Computed values

According to DFT (r2SCAN), NaLa2TaS5O (P1) has a density of 4.869 g cm⁻³, a ⟨d_NN⟩ of 2.358 angstrom, an a of 6.272 angstrom, a b-axis length of 6.697 angstrom, a cell length c of 6.799 angstrom and an average distance from O to the nearest atom of 1.933 angstrom.
At the r2SCAN+D3(BJ) level, Sn4S5Se3 (Pm, #6) shows a density of 4.966 g cm⁻³, a ⟨d_NN⟩ of 2.604 angstrom, an a of 6.439 angstrom, a b-axis length of 3.723 angstrom, a cell length c of 12.16 angstrom and an angle between the a and c axes of the conventional cell of 90.34 deg.
According to DFT (r2SCAN), Li2In2SeS3 (C2) has a density of 3.674 g cm⁻³, a ⟨d_NN⟩ of 2.463 angstrom, an a of 12.72 angstrom, a b-axis length of 5.746 angstrom, a cell length c of 5.808 angstrom and an angle between the a and c axes of the conventional cell of 116.9 deg.
According to DFT (r2SCAN), BaMg2AgAl (I4mm, #107) has a density of 3.932 g cm⁻³, a ⟨d_NN⟩ of 2.934 angstrom, an a of 4.876 angstrom, a cell length c of 11.40 angstrom and an average Al-site bond length (5 nearest neighbors) of 2.825 angstrom.
At the DFT (r2SCAN) level, Al3Ga2NPAs3 (Cm) shows a density of 4.166 g cm⁻³, a ⟨d_NN⟩ of 2.224 angstrom, an a of 12.61 angstrom, a b-axis length of 3.834 angstrom, a cell length c of 9.349 angstrom and an angle between the a and c axes of the conventional cell of 120.2 deg.
At the DFT (r2SCAN) level, CaNi2As2 (P-3m1, #164) shows a density of 5.711 g cm⁻³, a ⟨d_NN⟩ of 2.417 angstrom, an a of 3.931 angstrom, a cell length c of 6.677 angstrom and an average Ca-site bond length (6 nearest neighbors) of 2.966 angstrom.
According to DFT (PBEsol), AlGa3Te6 (P1, #1) has a density of 5.399 g cm⁻³, a ⟨d_NN⟩ of 2.597 angstrom, an a of 7.209 angstrom, a b-axis length of 7.213 angstrom, a cell length c of 7.266 angstrom and an average distance from Al to its 4 nearest neighbors of 2.637 angstrom.
According to DFT (r2SCAN), Zr2BS (P63/mmc) has a density of 5.654 g cm⁻³, a ⟨d_NN⟩ of 2.484 angstrom, an a of 3.521 angstrom, a cell length c of 12.33 angstrom and an average B-site bond length (6 nearest neighbors) of 2.410 angstrom. In the lab, it shows a = 3.5, c = 12.271 Å (293 K, powder XRD).
At the DFT (PBEsol) level, CdSc4C2S (P-6m2, #187) shows a density of 4.363 g cm⁻³, a ⟨d_NN⟩ of 2.443 angstrom, an a of 3.352 angstrom, a cell length c of 13.63 angstrom and an average Cd-site bond length (12 nearest neighbors) of 3.314 angstrom.
According to DFT (PBEsol), Sc3Au2Zn (P4/mmm, #123) has a density of 8.860 g cm⁻³, a ⟨d_NN⟩ of 2.880 angstrom, an a of 3.350 angstrom, a cell length c of 9.926 angstrom and an average Au-site bond length (8 nearest neighbors) of 2.901 angstrom.
According to DFT (r2SCAN), YAgSe2 (C2, #5) has a density of 5.886 g cm⁻³, a ⟨d_NN⟩ of 2.745 angstrom, an a of 7.092 angstrom, a b-axis length of 4.223 angstrom, a cell length c of 6.773 angstrom and an angle between the a and c axes of the conventional cell of 99.28 deg. As measured, YAgSe2 (orthorhombic, AgErSe2 type, P212121) has a density of 5.79 g/cm³ (X-ray density).
According to DFT (r2SCAN), MgPb4Se5 (R3m, #160) has a density of 5.818 g cm⁻³, a ⟨d_NN⟩ of 2.785 angstrom, an a of 4.247 angstrom, a cell length c of 68.41 angstrom and an average Pb-site bond length (4 nearest neighbors) of 2.991 angstrom.